Simulation summary

Task: estimate the PET-OMAD-S+D3(BJ) (machine-learned potential) result for 2H-SnS2 (P-3m1) (+2% biaxial strain in the (0001) plane) (remark: without LO-TO splitting).
Answer: highest zone-center phonon 319 cm-1
Experiment gives unstrained SnS2 (P-3m1) a highest zone-centre phonon of 339 cm⁻¹ (single crystal, room-temperature far-infrared reflectivity).

Task: estimate the PET-OMAD-S (machine-learned potential) result for CsCl-type YIr (remark: without LO-TO splitting).
Answer: highest zone-center phonon 152 cm-1